Calculated properties

Formula; Space group; Functional; Remark; Result; experiment
CdSb-type ZnAs; -; HSEsol; -; "lattice parameter a 5.609 angstrom; unit-cell parameter b 7.218 angstrom; lattice parameter c 7.514 angstrom"; a = 5.673, b = 7.275, c = 7.557 Å (300 K, diffraction, on the paper's own axes)
iridarsenite (IrAs2); P2_1/c, No. 14; optB86b-vdW; -; "lattice parameter a 6.103 angstrom; unit-cell parameter b 6.116 angstrom; lattice parameter c 6.210 angstrom; angle β between lattice vectors a and c 113.12 degrees"; a = 6.055, b = 6.072, c = 6.159 Å (powder, on the paper's own axes)
hexagonal iridium silicide (IrSi3); P6_3mc, No. 186; optB86b-vdW; -; "lattice parameter a 4.774 angstrom; lattice parameter c 6.364 angstrom"; a = 4.354, c = 6.628 Å (hexagonal)
1T-TiTe2; -; AM05; -; "lattice parameter a 3.690 angstrom; lattice parameter c 6.549 angstrom"; a = 3.764 Å (CdI2 type, X-ray diffraction)
C15 ZrMo2; Fd-3m, No. 227; PBE+D3; -; lattice parameter a 7.536 angstrom; a = 7.6 Å (C15)
tetragonal BiCuOSe; P4/nmm, No. 129; DFT-PBEsol; -; "lattice parameter a 3.895 angstrom; lattice parameter c 8.897 angstrom"; a = 3.927, c = 8.926 Å (powder XRD)
monoclinic KEuSiS4; P2_1, No. 4; LAK; -; "lattice parameter a 6.626 angstrom; unit-cell parameter b 6.774 angstrom; lattice parameter c 8.474 angstrom; angle β between lattice vectors a and c 107.23 degrees"; -
tetragonal cerium vanadium oxide (CeVO4); I4_1/amd, No. 141; MS2; -; "lattice parameter a 7.364 angstrom; lattice parameter c 6.458 angstrom"; a = 7.4, c = 6.497 Å (powder)
Be3Al2Si6O18; P6/mcc; DFT-PBE; -; "lattice parameter a 9.305 angstrom; lattice parameter c 9.278 angstrom"; a = 9.188, c = 9.189 Å (beryl)
Ti3SiC2 MAX phase; -; vdW-DF-cx; -; "lattice parameter a 3.052 angstrom; lattice parameter c 17.611 angstrom"; a = 3.067 Å
CuAl2-type Zr2Ni; -; revPBE; -; "lattice parameter a 6.537 angstrom; lattice parameter c 5.276 angstrom"; a = 6.509, c = 5.259 Å (303 K, powder XRD)
monoclinic LaVO4; -; DFT-r2SCAN; -; "lattice parameter a 6.724 angstrom; unit-cell parameter b 7.290 angstrom; lattice parameter c 8.400 angstrom; angle β between lattice vectors a and c 125.73 degrees"; b = 7.276, c = 6.717 Å (monoclinic monazite, 300 K, P21/n setting, powder XRD, on the paper's own axes)
A15 Mo3Si; Pm-3n, No. 223; PBE0; -; lattice parameter a 4.855 angstrom; a = 4.89 Å (cubic)
cubic SrGeO3; -; BEEF-vdW; -; lattice parameter a 3.864 angstrom; -
tetragonal copper zinc tin sulfide (Cu2ZnSnS4); I-4, No. 82; DFT (LDA); -; "lattice parameter a 5.317 angstrom; lattice parameter c 10.643 angstrom"; a = 5.427, c = 10.854 Å (kesterite)
szomolnokite (FeSO4·H2O); -; HSEsol; -; "lattice parameter a 6.826 angstrom; unit-cell parameter b 7.731 angstrom; lattice parameter c 7.573 angstrom; angle β between lattice vectors a and c 115.74 degrees"; a = 7.086, b = 7.554, c = 7.78 Å (monoclinic kieserite type (alpha), single crystal, 293 K, C2/c setting, single-crystal XRD, on the paper's own axes)
hexagonal La2O2S; P-3m1, No. 164; MS2; -; "lattice parameter a 4.037 angstrom; lattice parameter c 6.918 angstrom"; a = 4.051, c = 6.943 Å (hexagonal)
chalcocyanite (CuSO4); -; BEEF-vdW; -; "lattice parameter a 8.514 angstrom; unit-cell parameter b 6.864 angstrom; lattice parameter c 5.032 angstrom"; a = 8.409, b = 6.709, c = 4.833 Å (diffraction, on the paper's own axes)
long-period superstructure epsilon-Cu3Sn; -; DFT-PBEsol; -; "lattice parameter a 5.447 angstrom; unit-cell parameter b 47.765 angstrom; lattice parameter c 4.250 angstrom"; a = 5.519, b = 47.768, c = 4.332 Å (293 K, diffraction, on the paper's own axes)
La4InSbS9; P41212; revPBE+D3; -; "lattice parameter a 10.122 angstrom; lattice parameter c 28.079 angstrom"; a = 10.273, c = 28.312 Å (293 K, diffraction)
cubic Ni; Fm-3m, No. 225; DFT-r2SCAN; -; lattice parameter a 3.478 angstrom; a = 3.524 Å (fcc)
hexagonal iron phosphide (Fe2P); P-62m, No. 189; r2SCAN+D3; -; "lattice parameter a 5.759 angstrom; lattice parameter c 3.384 angstrom"; a = 5.852, c = 3.453 Å
monoclinic potassium lead chloride (KPb2Cl5); P2_1/c, No. 14; HSE06+D3; it relaxed far from the starting structure; "lattice parameter a 8.765 angstrom; unit-cell parameter b 7.835 angstrom; lattice parameter c 12.390 angstrom; angle β between lattice vectors a and c 89.99 degrees"; -
tetragonal Nb5Ge3; -; HSE06+D3; -; "lattice parameter a 10.018 angstrom; lattice parameter c 5.026 angstrom"; a = 10.14, c = 5.15 Å (W5Si3 type, phase composition given as NbGe0.54)
tetragonal BaC2; -; LAK; -; "lattice parameter a 4.409 angstrom; lattice parameter c 7.277 angstrom"; a = 4.4, c = 7.04 Å (CaC2 type)
ScOs2; P63/mmc; r2SCAN+D3; -; "lattice parameter a 5.168 angstrom; lattice parameter c 8.480 angstrom"; a = 5.179, c = 8.484 Å (hexagonal Laves C14, MgZn2-type, 300 K, powder XRD)
cubic BaZrO3; Pm-3m; DFT-PBE; -; lattice parameter a 4.227 angstrom; a = 4.19 Å
Cu2O(SO4); C2/m; vdW-DF2; -; "lattice parameter a 9.586 angstrom; unit-cell parameter b 6.563 angstrom; lattice parameter c 7.867 angstrom; angle β between lattice vectors a and c 122.73 degrees"; a = 9.37, b = 6.319, c = 7.639 Å (on the paper's own axes)
rock-salt CsH; Fm-3m; r2SCAN+D3; -; lattice parameter a 6.321 angstrom; a = 6.38 Å (NaCl type (B1))
B2 CsCl; -; r2SCAN+D4; -; lattice parameter a 4.123 angstrom; a = 4.123 Å
orthorhombic ZnGeN2; -; DFT-PBEsol; -; "lattice parameter a 5.444 angstrom; unit-cell parameter b 6.408 angstrom; lattice parameter c 5.186 angstrom"; a = 5.467, b = 6.446, c = 5.191 Å (powder XRD, on the paper's own axes)
Cr2AlC MAX phase; P63/mmc; rVV10; -; "lattice parameter a 2.856 angstrom; lattice parameter c 12.759 angstrom"; a = 2.86, c = 12.8 Å